Simulation summary

Sr3VMnO8 (space group R3m), +3% biaxial strain in the (0001) plane by GGA-PBEsol (remark: doubtful) -> hole mass (harmonic mean over directions) 3.709 m_e
platinum(IV) sulfide (space group No. 227) by GLLB-SC -> calculated smallest direct gap 2.127 eV
CCaFKO₃ (space group No. 187), -3.6% (0001) biaxial strain, out-of-plane dimension fixed by GGA-PBEsol (remark: without LO-TO splitting) -> highest zone-center phonon frequency 1501 cm⁻¹
SSeSn, two-dimensional crystal, both in-plane lattice constants changed by +2% by GGA-PBEsol -> energy relative to the unstrained cell 7.717 meV/atom, mean in-plane stress, positive in tension 1.532 N/m
ordered Mg₀.₅Zn₀.₅O (space group No. 123), uniaxial strain ε = -1.6% along [110] by HSE06@PBE -> calculated band gap 3.29 eV [observed: Mg0.5Zn0.5O (alloy, P63mc): band gap 4.5 eV (film)]
Ni3Al4 (space group C2/m), on the lattice of Ni3Sn4 by GGA-PBEsol -> density of states within about 0.2 eV of the Fermi level 0.511 states/eV per atom
BaSrZr2O6 (space group R3m), +2.25% biaxial strain in the (0001) plane by GGA-PBEsol -> volume 14.8 Å³ per atom
GeSiW (space group No. 12), (010) biaxial strain, ε = +1.2% by PET-OMAD-S (machine-learned potential) -> energy relative to the unstrained cell 5.392 meV/atom, mean in-plane stress, positive in tension 4.970 GPa